Calculated properties

| Compound | Space group | System | Method | Result | expt. |
|---|---|---|---|---|---|
| scandium gallium nitride (ScGaN2) | #166 | neutral N monovacancy (V_N), 28-atom simulation cell, with respect to the elemental phases | PET-OMat-S (machine-learned potential) | formation energy 3.08 eV | - |
| In2GaAlSb4 | Cm | (010) surface, 11.4 Å film | HSE06 | electron affinity 3.84 eV | - |
| rock-salt NaBr | Fm-3m | (110) surface, 4.2 Å film | HSE06 | electron affinity 2.00 eV | NaBr (Fm-3m): electron affinity 0.4 eV (experimental parameter quoted from the review by Poole et al.) |
| TiTaSi4 | F222 | (110) surface, 8.3 Å film | PBE | surface energy 2.39 J/m2 | - |